LiSc2NbO6 (space group R3), +4.5% biaxial strain in the (0001) plane, other dimensions held / PBEsol0+SOC / calculated band gap: 6.1 eV
ThCr2Si2-type LaCo₂Si₂ (space group I4/mmm) / WC / calculated band gap: 0.0 eV
Ca10MgCd (space group I4/mmm) / OFR2 / calculated band gap: 0.0 eV
rhombohedral ordered VSi₀.₇₅Ge₀.₂₅ (space group R3) / SCAN / calculated band gap: 0.0 eV
monoclinic Cu₂SiS₃, -1.5% biaxial strain in the (001) plane / hybrid DFT (HSE06) / calculated band gap: 2.4 eV [measured: unstrained Cu2SiS3 (Cc): band gap 2.56 eV (powder)]
CdNbNi2 (space group P4/mmm), on the lattice of CdNbPt2 / r²SCAN+rVV10 / calculated band gap: 0.0 eV
orthorhombic WN (tungsten mononitride) (space group Pnma) / HISS / calculated band gap: 0.0 eV
orthorhombic PbSnSeS (space group Pmm2), +3% biaxial strain in the (100) plane / r²SCANh (remark: doubtful) / calculated band gap: 0.4 eV
monoclinic Sn₂Pb₂S₂TeSe (space group Pm), +1.2% uniaxial strain along [100] / rVV10 / calculated band gap: 0.6 eV
BaTaNbO6 (space group Cm), +1.5% uniaxial strain along [001], other dimensions held / hybrid DFT (HSE06) / calculated band gap: 5.2 eV
monoclinic In₂S₃ (diindium trisulfide) (space group C2/m) / RS-DDH / calculated band gap: 1.9 eV [measured: In2S3 (I41/amd): band gap 2.1 eV]
cubic YCu₄In (space group F-43m) / DFT (LDA) / calculated band gap: 0.0 eV
L12 zirconium trialuminide, at 12 GPa / vdW-DF3-opt1 / calculated band gap: 0.0 eV [measured: ZrAl3 (tetragonal, I4/mmm) at ambient pressure: band gap 0 eV (a metal, no gap)]
orthorhombic Ca₃GeF₂ (space group Cmcm), on the lattice of Ca3SnF2 / DFT (LDA) / calculated band gap: 0.8 eV
PbHg3S4 (space group I-42m) / hybrid DFT (HSE06) / calculated band gap: 1.6 eV
rhombohedral MgWCl₆ (space group R-3) / DFT (PBEsol) / calculated band gap: 0.0 eV
delafossite PtCoO₂, +3% shear strain between [1-100] and [11-20] / DFT (r2SCAN) / calculated band gap: 0.0 eV [measured: unstrained PtCoO2 (delafossite 3R, R-3m): band gap 0 eV (metallic, no gap)]
beta-cristobalite silicon(IV) oxide (space group I-42d), +2% uniaxial strain along [100] / hybrid DFT (HSE06) / calculated band gap: 7.5 eV [measured: SiO2 (P3221): optical gap 8.5 eV (the onset of absorption, not the exciton's peak, at 80 K, by optical absorption, on a single crystal)]
CdSnSb2 (space group I-42d), -2.4% biaxial strain in the (100) plane / DFT (PBEsol) / calculated band gap: 0.0 eV
triclinic FrRuCl₂F₄ (space group P-1) / DFT (LDA) (remark: not the ground state) / calculated band gap: 0.3 eV
WRuCu2 (space group I4/mmm) / LDA (VWN) / calculated band gap: 0.0 eV
tetragonal CaMg₂NP (space group P4/mmm) / hybrid DFT (HSE06) / calculated band gap: 0.9 eV
monoclinic MgOF (space group C2/m) / PBE0-1/3 / calculated band gap: 7.7 eV
monoclinic Mg₂TiO₄ (dimagnesium titanate) (space group C2/m) / QSGW / calculated band gap: 6.1 eV